Formula	Space group	System	experimental value	Method	Result
C13H11Br2N2Sb	Cm, No. 8	pressure: 4 GPa	-	HSE06 hybrid DFT	calculated Eg (direct) 2.919 eV
cubic KTaO3	-	applied [110]–[001] shear of +1.5%	unstrained KTaO3 (Pm-3m): smallest direct gap = 4.15 eV (295 K, spectroscopic ellipsometry)	HSE06 hybrid DFT	calculated Eg (direct) 4.103 eV; strain energy Es 0.989 meV atom⁻¹; shear stress σs 1.651 GPa
stannite-type Cu2ZnGeS4	-	+3% axial strain in the [001] direction	unstrained Cu2ZnGeS4 (stannite, I-42m): band gap = 2.25 eV (300 K, direct)	HSE06 hybrid DFT	calculated Eg (direct) 1.783 eV; median photon energy of the optical transitions 6.880 eV; strain energy Es 2.958 meV atom⁻¹; σ (uniaxial, tension positive) 1.897 GPa
Mg6SSeTe4	P3m1, No. 156	applied [0001]–[11-20] shear of +3.38%	-	r2SCAN meta-GGA	calculated Eg (direct) 2.399 eV